First-principles data

compound	space group	functional	formation energy [eV/atom]	experiment
Sb4Te3Se3	Cm, No. 8	rev-vdW-DF2	-0.16	-
Li2SrTl	Fm-3m	PBE	-0.21	-
Cs3P11	R32	r2SCAN	-0.38	-
BaAl4	I4/mmm, No. 139	r2SCAN	-0.28	formation enthalpy -28 kcal/mol (298 K)
potassium tribromide	Pbca, No. 61	r²SCAN+rVV10	-1.03	-
strontium trisulfide	P-42_1m, No. 113	r2SCAN	-1.20	-
Sn2SeI2	P-3m1	r²SCAN+rVV10	-0.48	-
calcium cyanamide	R-3m, No. 166	r2SCAN	-1.03	formation enthalpy -85 kcal/mol (298 K)
TaO2(ClO2)	Cc, No. 9	r²SCAN+rVV10	-1.65	-
BaPbBr2F2	P4mm, No. 99	r2SCAN	-2.63	-
Lu2(BO3)F3	R32	HSE06	-3.64	-
Ra3Ba2Ge3	I4cm, No. 108	r2SCAN	-0.54	-
CeRhSb	P6_3mc, No. 186	r2SCAN	-1.04	-
BeF2	P41212	r²SCAN+rVV10	-3.52	BeF2 (phase not stated): formation enthalpy -1027 kJ/mol (298 K)
LiCuO	P6_3/mmc, No. 194	r2SCAN	-1.17	LiCuO (I4/mmm): formation enthalpy -391.9 kJ/mol (powder, 298 K, oxide melt drop solution calorimetry)
LiSnSb2	R-3m, No. 166	r2SCAN	-0.07	-
CrFeP4	P2/m, No. 10	r2SCAN	-0.38	-
antiperovskite rubidium auride oxide	Pm-3m, No. 221	r²SCAN+rVV10	-0.74	-
ZnCN2	I-4m2	r2SCAN	-0.14	-
CsP5	Imm2, No. 44	r2SCAN	-0.26	-
KAu(SeH)2	C2, No. 5	r²SCAN+rVV10	-0.39	-
molybdenum difluoride dioxide	R3m, No. 160	r2SCAN	-2.40	MoO2F2 (phase not stated): formation enthalpy -1200 kJ/mol (298 K)
KCu4In4	I4/m	r2SCAN	0.03	-
Tl2ZrSnS4	C2/c, No. 15	r2SCAN	-1.00	-